DFT results

DFT-PBEsol predicts that Al<sub>2</sub>In<sub>3</sub>As<sub>2</sub>Sb<sub>3</sub> (space group Cm, No. 8) (-1% (001) biaxial strain) has a V/N of 29 Å³ per atom. DFT-r2SCAN gives Au5Bi (space group P2/m) a V/N of 20 Å³ per atom. DFT-r2SCAN predicts that Mg3HgN2O (space group P4/mmm) has a V/N of 12 Å³ per atom. HSE12s predicts that A7 phosphorus (space group R-3m, No. 166) has a calculated E<sub>gap</sub> of 0.0 eV. In the lab, P (black phosphorus (orthorhombic), Cmce) shows a band gap of 0.33 eV (4.4 K, scanning tunneling spectroscopy). DFT-PBEsol predicts that PdZr<sub>3</sub>Hf<sub>3</sub>Sb<sub>2</sub> (space group P-62m, No. 189) has a calculated E<sub>gap</sub> of 0.0 eV. DFT-r2SCAN gives cerium gallate (space group R-3c, No. 167) a maximum site-projected spin moment of 0.974 μB. DFT-HSE06 gives Ba3SrFe2Se9 (space group P3m1) (at 3 GPa) (remark: not the ground state) an electronic density of states near the Fermi level (within about 0.4 eV) of 0.293 states/eV per atom, a spin polarisation near the Fermi level of -1.40 % and a maximum site-projected spin moment of 3.658 μB. MGGAC gives Al5SiS4 (space group I4/m) (at 12 GPa) an electronic density of states near the Fermi level (within about 0.2 eV) of 0.241 states/eV per atom. DFT-r2SCAN predicts that MoP (space group P63/mmc) (+2% biaxial strain in the (0001) plane) has a V/N of 15 Å³ per atom. Experiment gives unstrained MoP (P-6m2) a volume of 14.35 Å³/atom (diffraction). optB86b-vdW predicts that SnHfS<sub>2</sub>Se<sub>2</sub> (space group Cm, No. 8) has an electronic density of states near the Fermi level (within about 0.2 eV) of 0.191 states/eV per atom. vdW-DF-C09 gives In<sub>2</sub>CuNaSe<sub>4</sub> (space group C2, No. 5) a V/N of 28 Å³ per atom. rev-vdW-DF2 predicts that TlHO (space group P-1, No. 2) has a bulk modulus B of 19 GPa.